Computed values

crystal, symmetry, system, theory, remark, result
LuAsTe, Pnma, -, r2SCAN, -, elongation of the Wulff shape 1; equilibrium crystal shape (ECS) flatness 3.036; surface area fraction of the dominant form on the equilibrium crystal shape 58 %; weighted surface energy of the Wulff shape 0.32 J/m²; formation energy at a particle size of 5 nm -1.101 eV atom⁻¹; sphericity Ψ of the equilibrium particle shape 0.72
CuGeAsS, Pmn2₁, -, HSE06, -, magnetization M 0.0 μ_B/atom
TlSc₄Se₃(011̄5) surface, R3̄m, -, r2SCAN, -, work function 3.2 eV
CdZn4Te5, P3m1, Li on Zn's site, "the study of a defect (r²SCAN+rVV10, against HSE06's band edges)", -, ΔH_f of the defect at E_F = E_VBM + E_g/2 in its most favorable growth limit -0.31 eV
Sc₄Hf₃O₁₂, P1̄, -, r2SCAN, -, elongation of the Wulff shape 1.03; equilibrium crystal shape (ECS) flatness 1.15; surface area fraction of the dominant form on the equilibrium crystal shape 25 %; weighted surface energy of the Wulff shape 1.174 J/m²; formation energy at a particle size of 5 nm -3.698 eV atom⁻¹; sphericity Ψ of the equilibrium particle shape 0.87
Ba₂SrTeO₆, R3̄, -, HSE06, -, theoretical E_gap 5.4 eV
TiCoBi(100) surface, F4̄3m, spin-unpolarized, r²SCAN+rVV10, may be polar, E_surf 2.2 J/m²
Y3AlC, Pm-3m, -, r²SCAN+rVV10, -, mean atomic volume 23 Å^3/atom
Ba4Bi3, I-43d, (100) surface, r2SCAN, -, r2SCAN-calculated hydrogen adsorption energy ΔE_H 0.188 eV; CO adsorption energy using the regularized-restored SCAN (r²SCAN) functional -0.72 eV; E_ads(H) − E_ads(CO) (r²SCAN) 0.91 eV
ordered In₀.₂₅Al₀.₇₅N, Cm, -, r2SCAN, -, theoretical density 4.51 g/cm3; energy above the lowest-energy combination of other phases 86 meV atom⁻¹; atomization energy per atom 5.21 eV atom⁻¹
Si(CN₂)₂, Pn3̄m, pH: 7, "a Pourbaix diagram (r²SCAN, with tabulated energies of ions and oxides)", -, "thermodynamic driving force for aqueous decomposition at pH 7 and a potential of 1.23 V 2.96 eV atom⁻¹; fraction of non-O, non-H atoms dissolved or released as gas at pH 7 and 1.23 V 100 %; volume of oxygen-bearing solid decomposition products relative to the original volume at 1.23 V and pH 7 0.0"
K2Pd2Sn, R-3m, -, r²SCAN+rVV10, -, E_f -0.3 eV atom⁻¹
Ga2SnTe, I-42d, start: r²SCAN, GW (G0W0 from r²SCAN), -, theoretical E_gap 0.6 eV
Ag16Sn7TaTe8S16, P1, -, r²SCAN+rVV10, -, magnetization M 0.0 μ_B/atom
YWN₂, Pnma, -, r2SCAN, -, theoretical density 10.43 g/cm3; atomization energy per atom 6.67 eV atom⁻¹; N(E_F) 0.06 per eV per atom
PbNi₇Ta₁₆O₄₈(101) surface, P1̄, -, r²SCAN+U, -, E_surf 1.2 J/m²
A15 Mo3Sn, Pm-3n, (100) surface, r2SCAN, -, E_surf 2.1 J/m²
Ta₂Nb₂Pd(107) surface, I4/mmm, -, r2SCAN, -, E_surf 2.2 J/m²
Zr₄CuSi(101) surface, P4/mcc, -, r2SCAN, -, E_surf 1.9 J/m²
Ca₂Co₁₂P₇, P6̄, -, r2SCAN, -, theoretical density 6.72 g/cm3; energy above the lowest-energy combination of other phases -25 meV atom⁻¹; atomization energy per atom 4.66 eV atom⁻¹; N(E_F) 0.23 per eV per atom
half-Heusler LiMgP, -, -, G0W0 from r²SCAN, -, "theoretical smallest direct gap from G0W0 with spin-orbit coupling 3.81 eV; theoretical E_g,dir − E_g (G0W0+SOC) 1.07 eV"
Ge₃Se₄(100) surface, C2/m, -, r²SCAN+rVV10, -, E_surf 0.3 J/m²
TlBiF4, P21/m, (001) surface, r²SCAN+rVV10, -, electron affinity E_ea calculated with a semilocal XC functional 2.19 eV; semi-local DFT ionization potential (IP) 6.25 eV
Mg₅CdS₆, C2/m, -, r2SCAN, -, shear modulus of elasticity 53 GPa; Young modulus 130 GPa